DFT results

Formula	Space group	System	Theory	Remark	Result	measured
HgGa2S2Se2	P1	-	DD-r²SCANH	-	calculated largest gap near EF 2.467 eV; calculated energy separation between the highest filled and lowest empty states 2.467 eV	-
CoSeBr	P-1	Bi substituting for Se, 1 in 12	r²SCANh	-	calculated largest gap near EF 1.303 eV; calculated energy separation between the highest filled and lowest empty states 1.303 eV; cell spin magnetic moment 1 μB; maximum local spin moment 0.845 μB	-
Li3HTeO4	P21/m	-	DSH+SOC	-	calculated largest gap near EF 6.791 eV; calculated energy separation between the highest filled and lowest empty states 6.791 eV	-
AgNi2GaF8	Cmmm	-	HSE06 hybrid DFT	-	calculated largest gap near EF 3.325 eV; calculated energy separation between the highest filled and lowest empty states 3.325 eV; maximum local spin moment 1.811 μB	-
monoclinic diarsenic tritelluride	-	point defect Al_As (3-fold site), substituted fraction x = 1/12	DD-RSH-CAM	-	calculated largest gap near EF 0.742 eV; calculated energy separation between the highest filled and lowest empty states 0.742 eV	undoped As2Te3 (alpha, monoclinic, C2/m): band gap = 0.46 eV
ordered InP0.5As0.25Sb0.25	Cm	point defect Ge_P (site 3 of 4), substituted fraction x = 1/8	HSE06 hybrid DFT	-	calculated largest gap near EF 0.367 eV; calculated energy separation between the highest filled and lowest empty states 0.000 eV	-
ordered CuInS1.5Te0.5	C2	-	PBE0-1/3	-	calculated largest gap near EF 2.549 eV; calculated energy separation between the highest filled and lowest empty states 2.549 eV	-
Ba3Sc2Sb4	C2/m	neutral Sb vacancy (3-fold site), 36-atom cell	HSE06 hybrid DFT	-	calculated largest gap near EF 0.355 eV; calculated energy separation between the highest filled and lowest empty states 0.355 eV; cell spin magnetic moment 1 μB; maximum local spin moment 0.163 μB	-
perovskite cadmium metastannate	-	point defect Au_Cd, substituted fraction x = 1/8	GGA-PBEsol	doubtful	calculated largest gap near EF 0.325 eV	undoped CdSnO3 (Pnma): band gap = 3.0 eV (powder)
NaLaTl2I6	R3	Zn substituting for Na, 1 in 4	r2SCAN meta-GGA	-	calculated largest gap near EF 1.453 eV; calculated energy separation between the highest filled and lowest empty states 0.878 eV	-
Ba2HfSe4	P21/m	-	GGA-PBEsol	-	calculated largest gap near EF 1.922 eV; calculated energy separation between the highest filled and lowest empty states 1.922 eV	-
Ga2TeS	Cm	-	MS2	-	calculated largest gap near EF 1.501 eV; calculated energy separation between the highest filled and lowest empty states 1.501 eV	-
Na3Ba3SbBi2	P31m	-	vdW-DF3-opt2	-	calculated largest gap near EF 0.598 eV; calculated energy separation between the highest filled and lowest empty states 0.598 eV	-
Zn6Se5Te	P31m	neutral point defect Te_Se (site 2 of 2), 36 atoms per supercell	DFT-LDA	-	calculated largest gap near EF 0.888 eV; calculated energy separation between the highest filled and lowest empty states 0.888 eV	-
CdSnGeO4	Pmc21	point defect Al_Ge, substituted fraction x = 1/4	HSE06 hybrid DFT	-	calculated largest gap near EF 1.194 eV; calculated energy separation between the highest filled and lowest empty states 0.000 eV	-
ordered In0.5Al0.5As0.25Sb0.75	C2	point defect Pb_In, substituted fraction x = 1/8	HSE06 hybrid DFT	-	calculated largest gap near EF 0.325 eV; calculated energy separation between the highest filled and lowest empty states 0.000 eV	-
RbCrS2O8	P-3	point defect N_O (4-fold site), substituted fraction x = 1/24	r2SCAN meta-GGA	doubtful	calculated largest gap near EF 2.387 eV	-
LiLuC2O6	R-3	point defect Y_Lu, substituted fraction x = 1/4	HSE06 hybrid DFT	-	calculated largest gap near EF 6.537 eV; calculated energy separation between the highest filled and lowest empty states 6.537 eV	-
SrB2S4	P2/m	point defect As_S (site 1 of 2), substituted fraction x = 1/16	mBJ	doubtful	calculated largest gap near EF 1.559 eV	-
Ga7HgP4As4	P1	two solute atoms far from each other	r²SCAN+SOC	-	calculated largest gap near EF 0.271 eV; calculated energy separation between the highest filled and lowest empty states 0.271 eV	-
InGeS3	-	neutral Ge-on-S antisite (site 3 of 3) in a sheet, 30-atom cell	HISS	-	calculated largest gap near EF 1.540 eV; calculated energy separation between the highest filled and lowest empty states 1.540 eV	-
Sc4InGaN6	Pmm2	-	MS1	-	calculated largest gap near EF 1.225 eV; calculated energy separation between the highest filled and lowest empty states 1.225 eV	-
FrCdCl3	P63/mmc	point defect Te_Cl, substituted fraction x = 1/18	mBJ	-	calculated largest gap near EF 2.455 eV; calculated energy separation between the highest filled and lowest empty states 1.784 eV	-
β-cobaltous sulfate	-	neutral point defect V_S, 48 atoms per supercell	r²SCAN+rVV10	not the ground state	calculated largest gap near EF 0.383 eV; calculated energy separation between the highest filled and lowest empty states 0.095 eV	-